Simulation summary

Formula	Symmetry	Method	Result	measured
Pd₆GeSbP	P-6, no. 174	DFT-r2SCAN	density 10.24 g cm⁻³; energy relative to the most stable decomposition products 34 meV atom⁻¹; cohesive energy 4.28 eV per atom; N(EF) 0.47 per eV per atom	-
K₃CoO₂(O₂)	Pmmm, no. 47	r2SCAN+U	calculated electronic band gap 0.11 eV	-
Li₆CuAsS₂	P6₃/mmc, no. 194	DFT-r2SCAN	E_form -1.13 eV per atom	-
CoPt3O6	Cmmm	DFT-HSE06	calculated direct band gap 1.35 eV	-
CsFeCuAs₂	P4/nmm, no. 129	DFT-r2SCAN	volume 24.3 Å³/atom	-
Be₃TaN₃	P-6m2, no. 187	DFT-PBE	calculated direct band gap 1.80 eV	-
Hg2MnBr6	P-31m	r2SCAN+rVV10	density 6.06 g cm⁻³; energy relative to the most stable decomposition products 19 meV atom⁻¹; cohesive energy 2.29 eV per atom	-
SrSm2BeO5	I4/mcm	DFT-r2SCAN	density 7.11 g cm⁻³; energy relative to the most stable decomposition products -15 meV atom⁻¹	-
Os₄RhIr₄	I4/mmm, no. 139	DFT-PBE	density 20.98 g cm⁻³; energy relative to the most stable decomposition products 18 meV atom⁻¹; cohesive energy 7.63 eV per atom; N(EF) 0.73 per eV per atom	-
RbInMo₂O₈	P-3, no. 147	DFT-r2SCAN	volume 18.6 Å³/atom	RbInMo2O8 (P-3m1): volume = 18.62 Å³/atom (diffraction)
Na2DyScSe4	R-3m	r2SCAN+rVV10	volume 23.8 Å³/atom	-
LiNiO2	C2/m	r2SCANh	calculated electronic band gap 0.79 eV	LiNiO2 (R-3m): band gap = 0.4 eV (powder)